Relaxed structures from a DFT study of 2H-MoTe2 (P63/mmc) with P on 1.56% of the Te sites (4.1×10²⁰ cm⁻³); bulk layered crystal, periodic array of neutral dopants, at the undoped r2SCAN+rVV10 lattice

They can include metastable forms, forms that only their symmetry keeps from distorting, and reference structures, such as a clean host or a free molecule. Many lattices were held, and may come from another functional.

A doped cell (32 Mo, 1 P and 63 Te atoms, net moment 1 μB), relaxed in r2SCAN+rVV10 on the undoped crystal's lattice:
96
Lattice="7.0844 -12.2706 0 -7.0844 -12.2706 0 0 0 -14.1809" pbc="T T T"
Te 0 -20.447 -12.419
Te -1.771 -17.385 -12.419
Te 1.771 -17.385 -12.419
Te -3.544 -14.315 -12.419
Te 0 -14.316 -12.423
Te 3.544 -14.315 -12.419
Te -5.31 -11.25 -12.419
Te 5.31 -11.25 -12.419
Te -1.773 -11.247 -12.419
Te 1.773 -11.247 -12.419
Te -3.544 -8.181 -12.416
Te 0 -8.181 -12.42
Te 3.544 -8.181 -12.416
Te -1.771 -5.113 -12.42
Te 1.771 -5.113 -12.42
Te 0 -2.043 -12.416
Mo 0 -22.496 -10.631
Mo -1.769 -19.43 -10.618
Mo 1.769 -19.43 -10.618
Mo -3.542 -16.361 -10.623
Mo 0 -16.36 -10.624
Mo 3.542 -16.361 -10.623
Mo -5.314 -13.29 -10.618
Mo -1.771 -13.293 -10.624
Mo 1.771 -13.293 -10.624
Mo 5.314 -13.29 -10.618
Mo -3.545 -10.227 -10.618
Mo 0 -10.226 -10.623
Mo 3.545 -10.227 -10.618
Mo -1.771 -7.158 -10.622
Mo 1.771 -7.158 -10.622
Mo 0 -4.09 -10.622
Te 0 -20.463 -8.822
Te -1.77 -17.383 -8.827
Te 1.77 -17.383 -8.827
Te -3.541 -14.315 -8.827
Te 0 -14.316 -8.828
Te 3.541 -14.315 -8.827
Te -5.323 -11.242 -8.822
Te -1.772 -11.249 -8.827
Te 1.772 -11.249 -8.827
Te 5.323 -11.242 -8.822
Te -3.543 -8.181 -8.825
Te 0 -8.182 -8.827
Te 3.543 -8.181 -8.825
Te -1.772 -5.112 -8.827
Te 1.772 -5.112 -8.827
Te 0 -2.044 -8.825
Te -3.544 -16.362 -5.361
Te 0 -16.367 -5.363
Te 3.544 -16.362 -5.361
Te -1.776 -13.29 -5.363
Te 1.776 -13.29 -5.363
Te 0 -10.223 -5.361
Te -1.772 -7.158 -5.363
Te 1.772 -7.158 -5.363
Te 0 -4.089 -5.363
Te -1.752 -19.462 -5.348
Te 1.752 -19.462 -5.348
Te -5.333 -13.26 -5.348
Te 5.333 -13.26 -5.348
Te -3.581 -10.225 -5.348
Te 3.581 -10.225 -5.348
P 0 -22.496 -4.888
Mo -1.77 -17.389 -3.567
Mo 1.77 -17.389 -3.567
Mo -3.546 -14.312 -3.567
Mo 0 -14.316 -3.569
Mo 3.546 -14.312 -3.567
Mo -1.777 -11.247 -3.567
Mo 1.777 -11.247 -3.567
Mo -3.537 -8.177 -3.563
Mo 0 -8.177 -3.567
Mo 3.537 -8.177 -3.563
Mo -1.768 -5.115 -3.567
Mo 1.768 -5.115 -3.567
Mo 0 -2.051 -3.563
Mo 0 -20.514 -3.542
Mo -5.368 -11.216 -3.542
Mo 5.368 -11.216 -3.542
Te -1.776 -19.43 -1.764
Te 1.776 -19.43 -1.764
Te -3.543 -16.361 -1.774
Te 0 -16.363 -1.772
Te 3.543 -16.361 -1.774
Te -5.318 -13.296 -1.764
Te -1.773 -13.292 -1.772
Te 1.773 -13.292 -1.772
Te 5.318 -13.296 -1.764
Te -3.541 -10.22 -1.764
Te 0 -10.224 -1.774
Te 3.541 -10.22 -1.764
Te -1.768 -7.156 -1.764
Te 1.768 -7.156 -1.764
Te 0 -4.094 -1.764
Te 0 -22.496 -1.657
